{"formula": "cubic CuCoAl2", "sg": "Fm-3m, #225", "xc": "r2SCAN", "volume [Å³/atom]": 12.1}
{"formula": "orthorhombic TaSb2VO10", "sg": "Amm2, #38", "xc": "CHGNet 0.3.0 (machine-learned potential)", "volume [Å³/atom]": 16.6}
{"formula": "rhombohedral LaLuS2Cl2", "sg": "R3m, #160", "case": "P = 6 GPa", "xc": "PBEsol", "volume [Å³/atom]": 22.0}
{"formula": "LaIr3Ge2", "sg": "P6/mmm", "case": "-1.5% uniaxial strain along [1-100]", "xc": "PBEsol", "volume [Å³/atom]": 17.3}
{"formula": "hexagonal ordered Zr2In0.5Al0.5N", "sg": "P-6m2, #187", "case": "(0001) plane strained biaxially by +1%", "xc": "PET-OMAD-S (machine-learned potential)", "volume [Å³/atom]": 16.8}
{"formula": "cubic Ta3Mn2FeC", "sg": "Fd-3m, #227", "xc": "PBE", "volume [Å³/atom]": 13.3}
{"formula": "rock-salt AlSb", "sg": "Fm-3m, #225", "experiment": "AlSb (F-43m): volume 28.86 Å³/atom (diffraction)", "xc": "PBEsol", "volume [Å³/atom]": 23.9}
{"formula": "rhombohedral Sr3MgPtO6", "sg": "R-3c, #167", "case": "-1.6% [1-100] uniaxial strain", "experiment": "unstrained Sr3MgPtO6 (R-3c): volume 13.56 Å³/atom (293 K, diffraction)", "xc": "LDA", "volume [Å³/atom]": 12.9}